Computed values

Compound  Symmetry  Case  lab value  Functional  Remark  Result
NiCr2Te4(001) surface  C2/m  17.9-Å-thick slab  -  WC  doubtful: it includes the strain energy of another functional's geometry  surface energy per unit area 1.0 J m-2
beta-GaAlO3  -  -  -  DFT (PBEsol)  -  average distance between Ga and its 6 nearest neighbours 2.001 Å
Ga3AlAs2Sb2  P3m1  -  -  DFT (PBE)  doubtful  c44 26.34 GPa; Poisson's ratio (Voigt–Reuss–Hill average) 0.250; estimated Vickers hardness (empirical correlation) 4.824 GPa; polycrystalline longitudinal sound velocity 4.427 km/s; polycrystalline transverse sound velocity 2.556 km/s; Debye characteristic temperature from elastic data 282.6 K
Ga2AlAs2P  I-4m2  -  -  PBE0@PBE  -  calculated band gap E_g 2.5 eV
HfSiO4  F-43m  (110) surface, 5.8 Å film  -  DFT (PBE)  -  mean nearest-neighbour (NN) spacing 1.679 Å; separation of the film's two opposite outermost atomic planes 4.974 Å; minimum interatomic distance 1.551 Å
PtAgCuZn  Pmm2  (110) surface, 8.9 Å film  -  r2SCAN meta-GGA  -  electronic density of states near the Fermi level (within about 0.2 eV) 0.336 states/eV per atom
AgNiAl  I4mm  (110) surface, 6.4 Å film  -  r2SCAN meta-GGA  -  electronic density of states near the Fermi level (within about 0.2 eV) 0.382 states/eV per atom
SnSi3C2Ge2  P3m1  -  -  DFT (PBE)  -  lattice parameter a 3.644 Å; unit-cell parameter c 12.11 Å; calculated density 4.439 g cm⁻³; mean nearest-neighbour (NN) spacing 2.080 Å; minimum interatomic distance 1.889 Å
GeSiO4  C2  (001) surface, 6.3 Å film  -  HSE06@PBE  -  calculated minimum vertical band gap 4.970 eV
Sb2STe2  R3m  sheet, 3 layers  Sb2STe2 (R-3m): work function = 5 eV (single crystal, (0001) face, two-photon photoemission)  DFT-LDA  doubtful  vacuum work function 4.2 eV
HfTi5N6(100) surface  C2/m  19.4-Å-thick slab  -  r2SCAN meta-GGA  -  calculated band gap E_g 0.0 eV
Ca2ZnN2  I4/mmm  -  -  DFT (PBEsol)  -  harmonic mean of the directional hole effective masses 0.763 m0
K2La2Zr3SnO12  I4mm  -  -  r²SCAN+D3(BJ)-ATM  -  formation energy -3.3 eV per atom
GaNbO4  Cmmm  (010) surface, 10.0 Å film  -  RPBE  -  calculated minimum vertical band gap 1.654 eV
LiNO2(100) surface  Imm2  9.9-Å-thick slab  -  HSE06@PBE  -  calculated band gap E_g 4.6 eV
phenacite-type Ge3N4  -  C replacing N (site 1 of 2), 1 out of 16  -  DFT (PBE)  -  substitutional energy 2.4 eV